Computed values

## HgZn2SeTe2 (Imm2)
Stillinger-Weber (force field) results
mean atomic volume: 28.2 Å3/atom

## PdCs₂Br₃Cl (No. 38)
PET-MAD-S 1.6+D3(BJ) (machine-learned potential) results
E_f: -1.57 eV atom⁻¹

## MgSO4 (I-4)
r²SCAN results
mean atomic volume: 17.0 Å3/atom
lab value: MgSO4 (Pnma): volume 11.35 Å³/atom (293 K, diffraction)

## Au₅Co (No. 65)
PBEsol results
remark: not the ground state
bulk modulus B_0: 172 GPa

## AlPt3 (Pm-3m)
HSE06 results
average DOS within approximately ±0.2 eV of the Fermi level: 0.562 states/eV per atom
average band velocity magnitude at E_F: 4.547 10⁵ m/s

## Ga₂CuLaCd (No. 119)
MACE-MPA-0 (machine-learned potential) results
remark: without LO-TO splitting
maximum zone-center phonon frequency (no LO-TO splitting): 202 cm⁻¹

## Hg4TeSe3 (P-43m)
PET-OMat-S (machine-learned potential) results
transverse elastic wave velocity in the polycrystal: 1.399 km/s
θ_D from the mean sound velocity: 146.8 K

## LiIrSe2 (P-3m1)
PBEsol results
remark: doubtful
average ε_∞: 16.65
average lattice thermal conductivity at room temperature: 10.65 W/(m K)
phonon thermal conductivity perpendicular to the c-axis at room temperature: 15.07 W/(m K)
κ_L,c(300 K): 1.818 W/(m K)
isotropic average of the lattice thermal conductivity tensor at room temperature in the absence of isotopic disorder: 10.86 W/(m K)
static refractive index n(0) averaged over directions: 4.081

## CoB2O4 (C2/c)
HSE06 results
remark: not the ground state
maximum site-projected spin moment: 2.710 Bohr magnetons

## RhScS (No. 216)
RPA@r2SCAN results
E_f: -1.06 eV atom⁻¹

## AgInTe2 (I-42m)
r²SCAN results
electron effective mass: 0.21 m₀

## Pt₂CoFe (No. 123)
AM05 results
net magnetic moment μ: 1.37 Bohr magnetons per atom

## Zn₂Cd₂SeTe₃ (No. 25)
PBEsol results
Hill shear modulus: 18.66 GPa
aggregate Young's modulus Y (VRH): 49.55 GPa
Poisson's ratio (Voigt–Reuss–Hill average): 0.328
polycrystalline longitudinal sound velocity: 3.552 km/s
transverse elastic wave velocity in the polycrystal: 1.798 km/s

## Li₂SiS₃ (No. 9)
r²SCAN results
lowest q = 0 optical phonon frequency ν_opt (minus sign if imaginary): 99.37 cm⁻¹
average ε_∞: 4.048
static refractive index n(0) averaged over directions: 2.012

## Zr6Al2GaC3 (C2/m), -3% biaxial strain in the (001) plane
optB88-vdW results
average DOS within approximately ±0.4 eV of the Fermi level: 0.449 states/eV per atom

## SnW₂S₃Se₃ (No. 8), (001) in-plane biaxial strain of +1.6%
rVV10 results
strain energy per atom: 3.068 meV atom⁻¹
average in-plane stress (tensile positive): 1.329 GPa

## Al₂CuNi (No. 225)
HSE12s results
mean atomic volume: 12.4 Å3/atom

## SnAuMg₂ (No. 123)
HSE06 results
remark: without LO-TO splitting
maximum zone-center phonon frequency (no LO-TO splitting): 248 cm⁻¹

## InSrBa₂ (No. 123)
PET-OMat-S (machine-learned potential) results
E_f: -0.24 eV atom⁻¹

## rock-salt MgO, ε_[001] = +2%, uniaxial
rigid-ion Morse (force field) results
mean atomic volume: 9.6 Å3/atom
lab value: unstrained MgO (Fm-3m): volume 9.34 Å³/atom (diffraction)

## Ga3PSb2 (P3m1), at 0.5 GPa
PBEsol results
mean atomic volume: 25.4 Å3/atom

## RbRaF6 (Pm-3), -1% uniaxial strain along [001]
PBEsol results
average DOS within approximately ±0.2 eV of the Fermi level: 1.370 states/eV per atom
strain energy per atom: 0.134 meV atom⁻¹
uniaxial normal stress (compression negative): -0.315 GPa

## Ga₂NiRh₃ (No. 65)
SevenNet-l3i5 (machine-learned potential) results
Hill shear modulus: 46.51 GPa
aggregate Young's modulus Y (VRH): 129.6 GPa
Poisson's ratio (Voigt–Reuss–Hill average): 0.393
polycrystalline longitudinal sound velocity: 5.038 km/s
transverse elastic wave velocity in the polycrystal: 2.118 km/s
θ_D from the mean sound velocity: 299.3 K

## TiSrN₂ (No. 129)
PET-OMat-S (machine-learned potential) results
remark: without LO-TO splitting
maximum zone-center phonon frequency (no LO-TO splitting): 800 cm⁻¹

## GaCdPdBa (No. 160)
r²SCAN results
mean atomic volume: 26.5 Å3/atom

## ZnFeMn₂ (No. 216)
PET-OMat-S (machine-learned potential) results
remark: without LO-TO splitting
maximum zone-center phonon frequency (no LO-TO splitting): 276 cm⁻¹

## SrCaPt2Ge6 (Amm2)
PET-OMat-S (machine-learned potential) results
remark: without LO-TO splitting
maximum zone-center phonon frequency (no LO-TO splitting): 242 cm⁻¹

## AlRuSc₂ (No. 225)
PBEsol+DMFT results
maximum dynamically screened moment of a d shell in the paramagnetic state: 0.074 Bohr magnetons
instantaneous d-shell moment (maximum over sites): 1.464 Bohr magnetons
quasiparticle mass enhancement factor m*/m_b: 1.055

## ordered Hf₀.₅Ti₀.₅Zn₂ (No. 47)
PBEsol results
average DOS within approximately ±0.2 eV of the Fermi level: 0.818 states/eV per atom
Hill shear modulus: 71.48 GPa
aggregate Young's modulus Y (VRH): 178.6 GPa
direction-averaged Drude plasma frequency: 4.194 eV
direction-averaged ρλ: 10.43 10⁻¹⁶ Ω m²
Poisson's ratio (Voigt–Reuss–Hill average): 0.249

## ordered Si₀.₅Ge₀.₅ (No. 115), ε_[100] = +3%, uniaxial
LDA results
strain energy per atom: 8.140 meV atom⁻¹
uniaxial normal stress (compression negative): 3.997 GPa

## B1 BeO
r²SCAN results
crystallographic density D_x: 3.505 g/cm³
mean nearest-neighbour distance: 1.810 angstrom
lattice constant a: 3.619 angstrom
average Be-site bond length (6 nearest neighbors): 1.810 angstrom
lab value: BeO (wurtzite, P63mc): density 3.03 g/cm³

## Cs2SbOF5 (I4mm)
PBEsol results
elastic constant C33: 20.25 GPa
elastic constant C44: 5.34 GPa
Poisson's ratio (Voigt–Reuss–Hill average): 0.331
polycrystalline longitudinal sound velocity: 2.219 km/s
transverse elastic wave velocity in the polycrystal: 1.114 km/s
θ_D from the mean sound velocity: 133.5 K